Computed values

| crystal | space group | system | method | remark | result | experiment |
|---|---|---|---|---|---|---|
| beta-Al2TiO5 | #63 | - | DFT-r2SCAN | - | mass density 3.72 g/cm³; energy relative to competing phases 22 meV/atom; cohesive energy of the solid 6.55 eV atom⁻¹ | density 3.73 g/cm³ (tielite (pseudobrookite type)) |
| CaFeO2 | #141 | - | a test of r²SCAN+U's magnetic order (no splitting calculated) | - | mean AM spin splitting at the HSE06 level 0.000 eV | - |
| zincblende MgTe | - | - | DFT-r2SCAN | - | magnetic moment per atom 0.00 Bohr magnetons per atom | - |
| CsInTe2 | C2/c | - | DFT-PBE | - | calculated Eg^dir 1.84 eV | - |
| Sr2RuN3 | #71 | - | a learned potential, on a structure that the potential relaxed and DFT didn't | - | equilibrium volume V0 from ML force field relaxation only (no DFT relaxation) 15.64 Å3/atom; formation energy from a machine-learning potential on its own relaxed structure without DFT relaxation -0.328 eV atom⁻¹; machine-learned force field energy above the hull of competing phases (MLFF-optimised geometry, not optimised by DFT) 119 meV/atom | - |
| Na15U2P3 | #164 | - | DFT-r2SCAN | the magnetic order is undecided | maximum on-site magnetic moment 1.99 Bohr magnetons; magnetic polarization J 0.07 T; unsigned degree of spin polarisation at EF 33 %; energy change from FM to the most stable non-FM ordering 0.0 meV per magnetic atom | - |
| KVWCl6 | P3 | - | r²SCAN+U | - | E_form -1.50 eV atom⁻¹ | - |
| FeTiN2 | P63/mmc | - | DFT-r2SCAN | - | cell volume per atom 9.5 Å3/atom | - |
| La2C3 | I-43d | - | r²SCAN+rVV10 | - | cell volume per atom 17.0 Å3/atom | volume 17.14 Å³/atom (diffraction) |
| LuAl | #221 | - | DFT-r2SCAN | - | cell volume per atom 21.3 Å3/atom | - |
| Cs2In3Sb3Te | #8 | - | r²SCAN+rVV10 | - | cell volume per atom 39.0 Å3/atom | - |
| Ce2UO5 | #166 | - | PBEsol+U | without LO-TO splitting | highest-frequency Γ mode without LO–TO splitting 523 cm⁻¹ | - |
| NiHfS2 | #156 | - | DFT-r2SCAN | - | E_form -1.32 eV atom⁻¹ | - |
| SrAg3In2 | P6/mmm | - | DFT-r2SCAN | - | E_form -0.25 eV atom⁻¹ | - |
| Ba6Pb2AsH | #225 | - | r²SCAN+rVV10 | - | mass density 5.51 g/cm³; energy relative to competing phases 164 meV/atom; cohesive energy of the solid 3.23 eV atom⁻¹; DOS at EF 0.03 per eV per atom | - |
| Cs2OsO4F2 | R3 | - | DFT-r2SCAN | - | E_form -1.84 eV atom⁻¹ | - |
| rhombohedral CrCl3 | #148 | u: 7.1, double counting: following, kelvin: 600 | PBEsol+DMFT at 600 K with U = 7.1 eV, paramagnetic | - | gap in the paramagnetic DMFT spectral function 1.8 eV; largest screened local moment along one axis from paramagnetic DMFT 3.1 Bohr magnetons; largest equal-time local moment ⟨m_z²⟩^(1/2) from dynamical mean-field theory (DMFT) 3.22 Bohr magnetons | CrCl3 (R-3): optical gap 1.76 eV (single crystal, low-temperature absorbance) |
| Ag3Au2Ga5O10 | R3m | - | DFT-HSE06 | - | calculated Eg^dir 2.64 eV | - |
| LiCrVO3 | Imm2 | - | DFT-r2SCAN | - | magnetic moment per atom 0.08 Bohr magnetons per atom | - |
| BeMoN2 | P63mc | - | the RPA on the volume (on PBEsol's orbitals) | - | V0 (RPA) 8.81 Å3/atom | - |
| Sr3GaP3 | #64 | - | r²SCAN+rVV10 | - | E_form -1.20 eV atom⁻¹ | - |
| double perovskite Sr2InSbO6 | - | - | DFT-r2SCAN | - | shear modulus μ 75.7 GPa; Young's modulus E 195 GPa | - |
| FeBrCl | #31 | - | r²SCAN+U+rVV10 | - | maximum on-site magnetic moment 3.60 Bohr magnetons; magnetic polarization J 0.00 T; energy change from FM to the most stable non-FM ordering -33 meV per magnetic atom | - |
| Cu3BrCl2 | #139 | - | r²SCAN+rVV10 | - | magnetic moment per atom 0.00 Bohr magnetons per atom | - |